DFT results

compound & symmetry & system & functional & remark & result & experimental value \\
\hline
CrN & I4/mmm, No. 139 & (001) plane strained biaxially by -1.5% & PBEsol & - & density of states within about 0.4 eV of the Fermi level 0.771 states/eV per atom; largest spin moment on one atom 2.054 μB; energy relative to the unstrained cell 8.952 meV/atom; mean in-plane stress, positive in tension -11.39 GPa & unstrained CrN (NaCl type): ordered moment 2.4 μB (for Cr, low temperature, neutron diffraction) \\
InGaSb2 & P3m1, No. 156 & under uniaxial strain of -2% in the [11-20] direction & PET-OMAD-S (machine-learned potential) & - & energy relative to the unstrained cell 2.267 meV/atom; uniaxial stress, positive in tension -1.175 GPa & - \\
BaSe & Fm-3m & on the lattice of BaTe & PBE & - & calculated smallest direct gap 2.238 eV & unstrained BaSe (NaCl type, Fm-3m): smallest direct gap 3.66 eV (single crystal, 2 K, direct gap at X point) \\
Fe2CoNi & P-6m2, No. 187 & - & r2SCAN & - & net moment 1.91 μB per atom & - \\
SrSnF4 & R-3m, No. 166 & - & PBE & - & volume 17.2 Å³ per atom & - \\
PbFCl-type LaOCl & - & (100) plane strained biaxially by +1.5% & PBE & - & volume 20.2 Å³ per atom & unstrained LaOCl (P4/nmm): volume 19.46 Å³/atom (diffraction) \\
TaWTe4 & - & 2D form, biaxially strained in plane by -2% & MS2 & - & calculated band gap 0.00 eV & - \\
NbWO5 & I4mm, No. 107 & under an applied pressure of 1.5 GPa & PBEsol & - & calculated band gap 0.00 eV & - \\
K5PS4Cl2 & Amm2 & on the lattice of Ag5PS4Cl2 & LAK & - & hole mass (harmonic mean over directions) 1.757 m_e & - \\
WS2 & - & 2D form, ε = +1% along the shortest lattice translation, zero transverse strain & GFN1-xTB (tight binding) & without LO-TO splitting & top optical phonon 447 cm⁻¹ & - \\
FeNi3B4 & Cm & +2.25% shear strain between [010] and [001] & SevenNet-0 (machine-learned potential) & - & energy relative to the unstrained cell 0.996 meV/atom; shear stress 1.772 GPa & - \\
TaNbO5 & Cm, No. 8 & - & r2SCAN & - & hole mass (harmonic mean over directions) 1.248 m_e & - \\
Ga2SeS & P-6m2 & +1% uniaxial strain along [1-100] & optB88-vdW & - & calculated smallest direct gap 0.951 eV & - \\
Pt4Zn3Si3 & P2/m, No. 10 & - & PET-OMAD-S (machine-learned potential) & - & shear modulus (Hill average) 50.12 GPa; Young's modulus (Hill average) 135.9 GPa & - \\
Mg3Zn2O5 & R-3m & +3% uniaxial strain along [0001] & LDA & - & mean electron mass 0.28 electron masses & - \\
Sr2VPtO6 & P4/mmm, No. 123 & - & PET-OMat-S (machine-learned potential) & without LO-TO splitting & top optical phonon 759 cm⁻¹ & - \\